When CdCN2 (P63/mmc) is calculated with DFT (LDA), the mean electron mass is 0.49 electron masses.
We ran DFT-HSE06 on CO2 (P21/c) (remark: doubtful) and found that its mean electron mass is 1.26 electron masses.
When CuAu-ordered CuInS2 (P-4m2) is calculated with MGGAC, the mean electron mass is 0.14 electron masses. When CuInS2 (I-42d) is measured, the electron mass is 0.16 m_e.
When C10H24Cu2N4O8 (P-1) (at 0.5 GPa) is calculated with r2SCAN+D3(BJ) (remark: not the ground state; doubtful: two programs disagree under rVV10), the mean electron mass is 5.16 electron masses.
When C5N4 (R3c) (+2% biaxial strain parallel to (11-20)) is calculated with r2SCAN+D3(BJ) (remark: doubtful), the mean electron mass is 2.23 electron masses.
We ran DFT (LDA) on GaIn3AlN5 (Imm2) and found that its mean electron mass is 0.07 electron masses.
We ran r2SCAN+rVV10 on Li2Si3O7 (Pbcm) and found that its mean electron mass is 0.54 electron masses.
When SiC (P3m1) (+1% biaxial strain parallel to (11-20)) is calculated with DFT-HSE06, the mean electron mass is 0.35 electron masses. In experiments on unstrained SiC (α, P63mc), the electron mass is 0.62 m_e (weighted average over directions).
We ran LAK on InAl3As2P2 (Pm) (on the lattice of GaAl3As2P2) (remark: doubtful) and found that its mean electron mass is 0.35 electron masses.
When RaMnTeO6 (P312) (under an applied pressure of 2 GPa) is calculated with AK13 (remark: doubtful), the mean electron mass is 1.35 electron masses.
We ran DFT-r2SCAN on Cd3Zn2STe4 (Cm) and found that its mean electron mass is 0.11 electron masses.
When ordered TiI2.5Br0.5 (Cm) is calculated with r2SCAN+rVV10 (remark: doubtful), the mean electron mass is 2.08 electron masses.
We ran DFT (LDA) on PbHfO3 (P4mm) and found that its mean electron mass is 0.29 electron masses.
We ran mTASK on Rb2TeSeS4 (P1) (remark: doubtful) and found that its mean electron mass is 0.98 electron masses.
We ran DFT-r2SCAN on ordered Mg0.5Zn0.5O (P3m1) (uniaxial strain ε = -3% along [11-20]) and found that its mean electron mass is 0.28 electron masses.
We ran DFT-HSE06 on CsY2TlTe4 (P-6m2) and found that its mean electron mass is 0.52 electron masses.
We ran HSE06+D3(BJ) on C9H14I6N2O4 (P21) and found that its mean electron mass is 1.92 electron masses.
When Ba2OTe (P4/nmm) ((001) in-plane biaxial strain of -3%, no out-of-plane cell relaxation) is calculated with DFT-PBEsol, the mean electron mass is 0.33 electron masses.
We ran DFT-PBEsol on TlNiAlF6 (P312) and found that its mean electron mass is 5.05 electron masses.
When BN (P-6m2) (uniaxial strain ε = +1% along [1-100]) is calculated with r2SCAN+rVV10 (remark: doubtful), the mean electron mass is 0.75 electron masses.
We ran rVV10 on CH7N7O4 (Pc) (+1.5% biaxial strain parallel to (001)) (remark: doubtful) and found that its mean electron mass is 6.90 electron masses.
When C7H5Br2NO2 (P-1) is calculated with HSE06+D3(BJ) (remark: doubtful), the mean electron mass is 4.95 electron masses.
When IrSeF (P3m1) is calculated with SCAN+rVV10 (remark: doubtful), the mean electron mass is 1.62 electron masses.
We ran MS0 on N (Immm) (under an applied pressure of 1.5 GPa) and found that its mean electron mass is 1.80 electron masses.
We ran WC on LuAgO2 (P63/mmc) and found that its mean electron mass is 0.49 electron masses.
When SnCdTe2 (R3m) is calculated with MS2, the mean electron mass is 0.47 electron masses.
We ran HISS on higher manganese silicide Mn4Si7 (uniaxial strain ε = +0.8% along [001]) and found that its mean electron mass is 1.22 electron masses.
We ran TASK on Rb4KNaLi2Te4 (I-42m) and found that its mean electron mass is 0.34 electron masses.
When K2CdTiO4 (I-4) (+2.25% shear strain between [001] and [110]) is calculated with vdW-DF-C09 (remark: doubtful: the differences between the cells may be largely numerical noise or rounding), the mean electron mass is 0.69 electron masses.
We ran r2SCAN-L on In2SSe2 (R3m) and found that its mean electron mass is 0.24 electron masses.
When Ga5Al2Sb7 (I-4m2) (uniaxial strain ε = +1.2% along [001]) is calculated with DFT-PBEsol, the mean electron mass is 0.02 electron masses.
We ran rev-vdW-DF2 on Sc2GeCl2 (R-3m) (on the lattice of Y2GeCl2) and found that its mean electron mass is 0.63 electron masses.